Calculated properties

Fe2AlSi (P4/mmm) / r2SCAN / length of lattice vector a: 2.778 Å / c-axis length: 5.579 Å / density ρ: 6.432 g/cm3 / average nearest-neighbor distance: 2.385 Å / avg. distance from Si to its 8 NNs: 2.360 Å
SrNbNO2 (I4cm), [110] axis strained uniaxially by -0.5% / HSE06 / length of lattice vector a: 5.548 Å / c-axis length: 8.669 Å / density ρ: 5.639 g/cm3 / average nearest-neighbor distance: 2.035 Å / shortest bond length from Nb to its first coordination sphere: 1.805 Å / longest center-to-vertex distance in the Nb coordination polyhedron: 2.021 Å
ZrAuCl6 (P-1), ε_biax = -1% in the (010) plane / r²SCAN+D3(BJ) / length of lattice vector a: 5.935 Å / cell parameter along the b axis: 6.473 Å / c-axis length: 6.550 Å / density ρ: 4.185 g/cm3 / average nearest-neighbor distance: 2.417 Å / shortest bond length from Au to its first coordination sphere: 2.425 Å
AgTlTe (Pnma) / r2SCAN / length of lattice vector a: 8.782 Å / cell parameter along the b axis: 4.913 Å / c-axis length: 7.928 Å / density ρ: 8.541 g/cm3 / average nearest-neighbor distance: 2.999 Å / minimum nearest-neighbour distance for Ag: 2.815 Å; vs experiment: a = 8.775, b = 4.867, c = 7.763 Å (diffraction, on the paper's own axes)
NbAu2 (I4/mmm) / r2SCAN / length of lattice vector a: 2.911 Å / c-axis length: 12.35 Å / density ρ: 15.45 g/cm3 / average nearest-neighbor distance: 2.874 Å
strontium aluminum niobate (Fm-3m) / HSE06 / length of lattice vector a: 7.772 Å / density ρ: 5.533 g/cm3 / average nearest-neighbor distance: 2.087 Å; vs experiment: a = 7.786 Å (experimental cell edge)
Zr3SeTe5 (P3m1), ε_biax = +1.6% in the (0001) plane / r²SCAN+D3(BJ) / length of lattice vector a: 4.013 Å / c-axis length: 19.81 Å / density ρ: 5.956 g/cm3 / average nearest-neighbor distance: 2.867 Å / shortest bond length from Zr to its first coordination sphere: 2.710 Å / longest center-to-vertex distance in the Zr coordination polyhedron: 2.935 Å
CdGa4P4Se (R3m), +1% uniaxial strain along [0001] / r2SCAN / length of lattice vector a: 3.898 Å / c-axis length: 49.64 Å / density ρ: 4.532 g/cm3 / average nearest-neighbor distance: 2.397 Å / shortest bond length from P to its first coordination sphere: 2.375 Å / longest center-to-vertex distance in the P coordination polyhedron: 2.508 Å
A15 Mo3Ir, [111] axis strained uniaxially by +1% / r2SCAN / length of lattice vector a: 4.972 Å / density ρ: 12.97 g/cm3 / average nearest-neighbor distance: 2.557 Å / shortest bond length from Ir to its first coordination sphere: 2.772 Å / longest center-to-vertex distance in the Ir coordination polyhedron: 2.787 Å / average transverse strain: -0.349 %; vs experiment: unstrained Mo3Ir (A15, Pm-3n): a = 4.968 Å
FeAu2Rh (I-4m2), at a pressure of 4 GPa / r2SCAN / length of lattice vector a: 3.968 Å / c-axis length: 7.642 Å / density ρ: 15.26 g/cm3 / average nearest-neighbor distance: 2.754 Å / average nearest-neighbor distance at the 12-coordinate Au site: 2.771 Å
GaB4P4Sb (I-4) / r2SCAN / length of lattice vector a: 7.651 Å / c-axis length: 4.878 Å / density ρ: 4.171 g/cm3 / average nearest-neighbor distance: 2.047 Å
TiNiGe (Pnma), [010] axis strained uniaxially by +2% / r2SCAN / length of lattice vector a: 6.189 Å / cell parameter along the b axis: 3.799 Å / c-axis length: 7.048 Å / density ρ: 7.182 g/cm3 / average nearest-neighbor distance: 2.449 Å / shortest bond length from Ge to its first coordination sphere: 2.365 Å; vs experiment: TiNiGe (Pnma): a = 6.244, b = 3.747, c = 7.147 Å (powder, experimental cell quoted from ICSD 53862, on the paper's own axes); unstrained TiNiGe (NiTiSi type, Pnma): density = 7.11 g/cm³ (293 K, X-ray density, X-ray diffraction)